MS-B86bl predicts that α-PbO2-type germanium dioxide [Pbcn] (ε_biax = -1% in the (010) plane) has a mean atomic volume of 9.2 A^3/atom. Measurements on unstrained GeO2 (P42/mnm) find a volume of 9.26 Å³/atom (diffraction). PET-MAD-S 1.6 (machine-learned potential) predicts that BaRa₂Sc₃Si₃H₃ [R3] has a mean atomic volume of 25.7 A^3/atom. r²SCAN+rVV10 predicts that Ge₂TeSe [P4/mmm] (uniaxial strain ε = +1% along [110]) has a mean atomic volume of 24.4 A^3/atom. DFT-r2SCAN predicts that ZnIrF6 [R-3] has a mean atomic volume of 12.4 A^3/atom. DFT-r2SCAN predicts that RhSn [C2/m] has a mean atomic volume of 17.4 A^3/atom. As measured, RhSn (P213) has a volume of 16.92 Å³/atom (diffraction). PET-OMat-S (machine-learned potential) predicts that Ir₂CoRuSi₂ [P3m1] has a mean atomic volume of 13.2 A^3/atom. DFT (LDA) gives germanium disulfide (GeS₂) [P6₃/mmc] (remark: doubtful: it relaxed to a cell whose proportions differ from the given one's by over 8%) a mean atomic volume of 17.8 A^3/atom. As measured, GeS2 (I-42d) has a volume of 22.88 Å³/atom (diffraction). DFT-HSE06 predicts that KMnCl3 [Pm-3m] (-2% biaxial strain in the (111) plane) has a mean atomic volume of 25.0 A^3/atom. DFT-PBEsol gives Zr6GeSb2 [P-6] a mean atomic volume of 21.3 A^3/atom. rVV10 predicts that C₃₀H₃₆Br₂N₂O₄ [P1̄] (remark: doubtful: the cell isn't fully relaxed) has a mean atomic volume of 9.2 A^3/atom. In experiments on it, the volume is 9.52 Å³/atom (153 K, diffraction). DFT-HSE06 gives LiFeBr2I2 [C2] a mean atomic volume of 39.4 A^3/atom. MACE-MPA-0+D3(BJ) (machine-learned potential) gives scandium chloride (ScCl₃) [C2/m] (at a pressure of 2 GPa) a mean atomic volume of 23.2 A^3/atom. Experimentally, ScCl3 (R-3) at ambient pressure has a volume of 26.11 Å³/atom (293 K, diffraction). DFT-r2SCAN predicts that MgAlInHfO₆ [R3] has a mean atomic volume of 11.0 A^3/atom. SG4 gives BaCoGa₆ [P4/mmm] a mean atomic volume of 18.6 A^3/atom. DFT-HSE06 gives Rb₃TaSe₃Te [Cmc2₁] a mean atomic volume of 39.1 A^3/atom. DFT-r2SCAN predicts that Pd3Se4 [C2/m] has a mean atomic volume of 19.7 A^3/atom. DFT-PBEsol predicts that TiCu₂Al [Fm3̄m] (ε_biax = +1.2% in the (111) plane) has a mean atomic volume of 13.5 A^3/atom. Measurements on unstrained TiCu2Al (Fm-3m) find a volume of 13.66 Å³/atom (diffraction). DFT-r2SCAN predicts that CaAu₅Si₂ [Immm] (uniaxial strain ε = +0.5% along [010]) has a mean atomic volume of 19.1 A^3/atom. r²SCAN-L predicts that PdIr3GeSi3 [R3] has a mean atomic volume of 14.0 A^3/atom. DFT-PBEsol predicts that ZrPo [P63/mmc] (+0.5% uniaxial strain along [1-100]) has a mean atomic volume of 25.2 A^3/atom. Experiment gives unstrained ZrPo (P63/mmc) a volume of 24.30 Å³/atom (diffraction). DFT-PBEsol predicts that indium sulfide (In₂S₃) [R3̄c] has a mean atomic volume of 22.0 A^3/atom. When it is measured, the volume is 21.83 Å³/atom (diffraction). DFT-r2SCAN gives CuMo₈ [I4/mmm] (uniaxial strain ε = +1.5% along [110]) a mean atomic volume of 15.4 A^3/atom. DFT-PBEsol gives K2AgAuCl5F [Fmm2] a mean atomic volume of 25.2 A^3/atom. SevenNet-0+D3(BJ) (machine-learned potential) gives CuS2C2O6F6 [P-1] a mean atomic volume of 12.7 A^3/atom. In the lab, it shows a volume of 13.02 Å³/atom (diffraction).